DFT results

NiPdF10 (P-1) by rev-vdW-DF2 -> average DOS within approximately ±0.4 eV of the Fermi level 0.904 states/eV per atom, degree of spin polarisation around EF -24.65 %, largest on-site spin moment 1.174 μB, enthalpy of mixing ΔH_mix from the C2/c end members PdF5 and NiF5 0.324 meV per atom
La2Cu3Ga4Ge (P-4m2), neutral antisite germanium on the copper sublattice (Ge_Cu) (4-fold site), 40 atoms per supercell by rMS-RPBEl -> average DOS within approximately ±0.4 eV of the Fermi level 0.366 states/eV per atom
rutile ruthenia, substitutional carbon impurity at the oxygen site (C_O), substituted fraction x = 1/16 by MS2 -> average DOS within approximately ±0.4 eV of the Fermi level 0.522 states/eV per atom
Co2FeAl (Fm-3m) by r2SCAN+rVV10 -> average DOS within approximately ±0.4 eV of the Fermi level 0.363 states/eV per atom, degree of spin polarisation around EF 0.82 %, largest on-site spin moment 2.941 μB; vs expt.: CoFe0.5Al0.5 (Pm-3m): ordered moment 2.68 μB (film, 10 nm, for Fe, 300 K, XMCD sum rules)
Y3Ru2Au (P4/mmm), Li substituting for Au, 1 in 4 by DFT-LDA -> average DOS within approximately ±0.4 eV of the Fermi level 0.547 states/eV per atom
CoTeI (Pmmn), neutral antisite iodine on the tellurium sublattice (I_Te), 24 atoms per supercell by DFT-LDA -> average DOS within approximately ±0.4 eV of the Fermi level 0.806 states/eV per atom, total spin magnetic moment of the cell 0.007 μB, largest on-site spin moment 0.003 μB
TaIr2 (Pnma), substitutional titanium impurity at the tantalum site (Ti_Ta), substituted fraction x = 1/8 by HSE -> average DOS within approximately ±0.4 eV of the Fermi level 0.364 states/eV per atom
Fe6BGe2 (P-62m) by DFT-LDA -> average DOS within approximately ±0.4 eV of the Fermi level 0.724 states/eV per atom, degree of spin polarisation around EF -45.49 %, largest on-site spin moment 2.262 μB
Ba2MgAl7 (P-4m2) by HSE -> average DOS within approximately ±0.4 eV of the Fermi level 0.231 states/eV per atom
ordered PtS0.2Se0.8Te (P3m1), substitutional phosphorus impurity at the selenium site (P_Se) (site 4 of 4), substituted fraction x = 1/12 by SOGGA11 -> average DOS within approximately ±0.4 eV of the Fermi level 0.388 states/eV per atom
BaPt2Zn2 (I4/mmm) by HSE03 -> average DOS within approximately ±0.4 eV of the Fermi level 0.299 states/eV per atom
TaNbMo2C2 (P3m1), W substituting for Ta, 1 in 4 by optB88-vdW -> average DOS within approximately ±0.4 eV of the Fermi level 0.406 states/eV per atom